First-principles data

Compound, Space group, System, Theory, Remark, Result, measured
Al2NP, "R3m, #160", ε_biax = -1.5% in the (0001) plane, PBEsol, without LO-TO splitting, highest-frequency Γ mode without LO–TO splitting 642 cm^-1, -
GeSi2, "P-3m1, #164", -, GW (G0W0@LDA), -, calculated minimum vertical band gap 1.589 eV, -
intermetallic YPdSn, "P-62m, #189", -, HSE06, -, DOS within ~0.2 eV of E_F 0.288 states/eV per atom, -
ordered Hg0.5Cd0.5S0.5Se0.5, "P6_3mc, #186", cell parameters taken from HgZnSSe, r2SCAN, without LO-TO splitting, highest-frequency Γ mode without LO–TO splitting 325 cm^-1, -
HgZn2Te3, P3m1, +2.4% shear strain between [1-100] and [11-20], Stillinger-Weber (force field), -, strain energy 1.111 meV atom⁻¹; stress in shear 0.489 GPa, -
Na2CsNbO4, I-42m, on the lattice of Na2TlNbO4, PBEsol, -, low-frequency dielectric constant 6.5, -
Al2SiSe, "I-42d, #122", -, PET-OMat-S (machine-learned potential), -, E_form -0.30 eV atom⁻¹, -
alpha-Zn2V2O7, "C2/c, #15", -1.5% uniaxial deformation along [001], r²SCAN0, -, cell volume per atom 12.9 Å^3/atom, unstrained Zn2V2O7 (C2/m): volume 12.71 Å³/atom (diffraction)
Cs2Na2SeIBr, "I4mm, #107", -, LDA, doubtful: it relaxed to a cell whose proportions differ from the given one's by over 8%, hole conductivity effective mass (directional harmonic mean) 1.903 m_e, -
La2AlTe (lanthanum aluminum telluride), "Cmcm, #63", -, r2SCAN, -, E_form -1.13 eV atom⁻¹, -
CuZn2GaTe4 (copper zinc gallium telluride), "I-42m, #121", "+1.6% biaxial strain parallel to (100), zero out-of-plane strain", AM05, -, strain energy 4.557 meV atom⁻¹; mean biaxial stress (tension positive) 1.641 GPa, -
Ba5Sb2OS, "P4/mmm, #123", -, PBEsol, -, Debye temperature from elastic constants 209.3 K, -
MgCdSnS3, P3m1, +0.5% biaxial strain in the (11-20) plane, r2SCAN, without LO-TO splitting, highest-frequency Γ mode without LO–TO splitting 296 cm^-1, -
AlPSSe3, "P1, #1", -, r2SCAN, -, Debye temperature from elastic constants 236.6 K, -
CdIn2GeN4, "I-42m, #121", -, vdW-DF2, -, E_form 0.13 eV atom⁻¹, -
intermetallic Sr2AuAl, "R3m, #160", cell parameters taken from Sr2PdAl, HISS+SOC, -, DOS within ~0.2 eV of E_F 0.665 states/eV per atom; mean Fermi speed 4.204 10⁵ m/s, -
MgSc2N (magnesium scandium nitride), "R-3m, #166", -, PBEsol, without LO-TO splitting, highest-frequency Γ mode without LO–TO splitting 475 cm^-1, -
1T-NbSe2, P-3m1, "+1.5% uniaxial strain along [1-100], other dimensions held", GFN1-xTB (tight binding), without LO-TO splitting, highest-frequency Γ mode without LO–TO splitting 267 cm^-1, -
Ga2AlBP4, "R3m, #160", ε_biax = -1.5% in the (11-20) plane, r2SCAN, doubtful, mean high-frequency relative permittivity 9.054; static refractive index n(0) averaged over directions 3.009, -
Pb2TiS3Se3, "P3m1, #156", cell parameters taken from Sn2TiS3Se3, HSE06+D3(BJ), -, calculated band gap 0.00 eV, -
Pb3Hg3Se5Te, P3m1, -, revTPSS, doubtful: it includes the strain energy of another functional's geometry, E_form -0.20 eV atom⁻¹, -
ordered AgIn0.5Ga0.5Te2, "I-4, #82", under an applied pressure of 8 GPa, HSE06, -, cell volume per atom 28.4 Å^3/atom, -
Mo3Ni, Cmmm, -, MVS, -, DOS within ~0.2 eV of E_F 0.802 states/eV per atom; mean Fermi speed 4.664 10⁵ m/s, -
CrCoSe2, P-31m, -, r2SCAN, -, total magnetic moment per atom 1.25 μB/atom, -
ordered CuIn0.5Ga0.5S2, "I-4, #82", "[110] axis strained by +1.5%, remaining dimensions unchanged", LDA, -, strain energy 1.854 meV atom⁻¹; stress along the uniaxial loading direction (positive for tension) 2.059 GPa, -
PdIn, Pm-3m, -2% biaxial strain in the (111) plane, PBEsol, -, lowest ω_opt(Γ) (< 0 if imaginary) 130.4 cm^-1, -
AuSbO4, C2/c, -, r2SCAN, -, cell volume per atom 16.5 Å^3/atom, -
MgPd2Au, C2/m, -, r2SCAN, -, cell volume per atom 15.8 Å^3/atom, -
intermetallic AuAl, "P6_3/mmc, #194", -, LDA, -, DOS within ~0.2 eV of E_F 0.317 states/eV per atom; mean Fermi speed 11.34 10⁵ m/s, -
GaTaO4 (gallium tantalum oxide), "Cmmm, #65", -, HISS, -, electron band mass 0.69 m_e, -
CaCdF4, I41/amd, -, PBEsol, -, calculated minimum vertical band gap 4.320 eV, -
Pb2CdI6, P-31m, -1.5% biaxial strain in the (0001) plane, PET-OMAD-S+D3(BJ) (machine-learned potential), -, lowest ω_opt(Γ) (< 0 if imaginary) 13.57 cm^-1, -